[PBEsol] Mn4Fe3Ni [P-4m2] (remark: doubtful): lattice constant a = 3.482 Å, lattice constant c = 6.943 Å, density = 8.800 g/cm³, mean distance to the nearest neighbour = 2.448 Å
[rev-vdW-DF2] orthorhombic AGSe [Ibam]: energy of formation = -0.33 eV per atom [experimental value: AgGaSe2 (I-42d): formation enthalpy -239.4 kJ/mol (298 K, EMF)]
[r2SCAN+SOC] Ir2CoAl3 [P4/mmm]: net moment = 0.07 μB per atom
[HSE06] orthorhombic KNp₂Te₆ (potassium neptunium telluride) [Immm], +3% equibiaxial strain in (001): calculated band gap = 0.00 eV
[rev-vdW-DF2] trigonal V₂Pt₂Se₅Te₃ [P3m1]: volume = 22.5 Å³ per atom
[r2SCAN] tetragonal Fr₂PdF₅ (francium palladium fluoride) [P4/mmm], -1% equibiaxial strain in (001): lattice constant a = 6.480 Å, lattice constant c = 4.342 Å, density = 5.897 g/cm³, mean distance to the nearest neighbour = 2.293 Å, shortest distance from Pd to its first shell of neighbours = 1.965 Å, longest distance from Pd to its first shell of neighbours = 2.171 Å
[r2SCAN] tetragonal ZrNbMo₂Cr₄C₄ [I4mm], at 2.5 GPa: change in volume = -0.900 %
[PBEsol] triclinic In₄Hf₂GeO₁₂ [P1] (remark: doubtful): hole mass (harmonic mean over directions) = 3.227 m_e
[MACE-MPA-0 (machine-learned potential)] orthorhombic strontium metaborate [Cccm] (remark: without LO-TO splitting): top optical phonon = 1110 cm⁻¹
[PBEsol] tetragonal Cu₂GaVS₄ (copper gallium vanadium sulfide) [I4̄] (remark: doubtful: the gap is so narrow that the bands may be inverted): hole mass (harmonic mean over directions) = 1.116 m_e
[HSE06+D3(BJ)] triclinic C₁₆H₄F₁₀N₄ [P1̄], at 2 GPa: calculated smallest direct gap = 3.310 eV
[LDA] tetragonal TaNb₇ intermetallic [I4/mmm]: density of states within about 0.2 eV of the Fermi level = 1.485 states/eV per atom
[HSE06] trigonal Pb₂NiF₆ (lead nickel fluoride) [P3̄m1]: energy of formation = -2.35 eV per atom
[r2SCAN] trigonal GaAlPSb [P3m1], [0001], [112̄0] shear strain component = +3.38% (remark: without LO-TO splitting): top optical phonon = 423 cm⁻¹
[vdW-DF] orthorhombic GaAl₂N₃ (gallium aluminum nitride) [Amm2], keeping the InAl₂N₃ lattice: calculated smallest direct gap = 1.531 eV [experimental value: GaAl2N3 (alloy, P63mc): band gap 4.87 eV (film, optical transmittance and reflectance)]
[r2SCAN] monoclinic Ge₆Se₅Te [C2/m]: energy of formation = -0.11 eV per atom
[HSE06+BSE] theta-aluminum oxide, [100], [010] shear strain component = +2.25%: refractive index at 589 nm with excitons = 1.802 [experimental value: unstrained Al2O3 (corundum, R-3c): refractive index 1.768 (at 589.3 nm, birefringent)]
[rVV10] monoclinic GeH₂F₂ [C2/m]: mean electron mass = 0.91 electron masses
[rVV10] triclinic C₆F₈O₄ [P1̄], at 3 GPa (remark: doubtful): mean electron mass = 5.02 electron masses
[TM] orthorhombic AuNi₂Sn₂ intermetallic [Pmma] (remark: doubtful: it includes the strain energy of another functional's geometry): energy of formation = -0.30 eV per atom
[PBEsol] RhCo2Ni8 [C2/m], -2.4% biaxial strain in the (010) plane: volume = 10.5 Å³ per atom
[PBEsol] tetragonal NbIr₂Co intermetallic [P4/mmm]: bulk modulus = 315 GPa
[Stillinger-Weber (force field)] monoclinic Cd₃Zn₂STe₄ [Cm]: bulk modulus = 50 GPa
[rev-vdW-DF2] trigonal Hf₃Sn₂S₃Se₇ [P3m1]: energy of formation = -1.05 eV per atom
[AM05] monoclinic Hf₄N₃ (hafnium nitride) [C2/m]: calculated band gap = 0.00 eV
[r2SCAN] rhombohedral Au₂AgIn₂Sn intermetallic [R3m], -1.2% equibiaxial strain in (0001) (remark: doubtful): energy relative to the unstrained cell = 1.897 meV/atom
[LAK] orthorhombic Pb₄SnSe₂Te₃ [Imm2] (remark: doubtful): hole mass (harmonic mean over directions) = 0.394 m_e
[HSE06] tetragonal CeNiSi (cerium nickel silicide) [I4₁md]: calculated band gap = 0.00 eV
[optB88-vdW] tetragonal PtNiSi (platinum nickel silicide) [P4/nmm]: density of states within about 0.2 eV of the Fermi level = 0.116 states/eV per atom
[r2SCAN] In4Al3N4Sb3 [R3m]: density of states within about 0.4 eV of the Fermi level = 0.194 states/eV per atom
[PBEsol+DMFT] Ta4TiNbFe2 [P4/mmm]: calculated band gap = 0.00 eV
[LDA] C2HgN2Se2 [C2/m], at 0.5 GPa: hole mass (harmonic mean over directions) = 0.647 m_e